| crystal | symmetry | method | ΔHf [eV atom⁻¹] | experiment |
|---|---|---|---|---|
| PuCs₂I₂Br₄ | C2/m, monoclinic | r2SCAN+U | -1.75 | - |
| NaBrO₃ (sodium bromate) | P2₁3, cubic | DFT-r2SCAN | -0.61 | formation enthalpy -334 kJ/mol (at 298 K, from a table of selected values) |
| Er5Rh4Ge10 | P4/mbm | DFT-r2SCAN | -0.85 | - |
| GdSbAt₆ | C2, monoclinic | r2SCAN+rVV10 | -0.76 | - |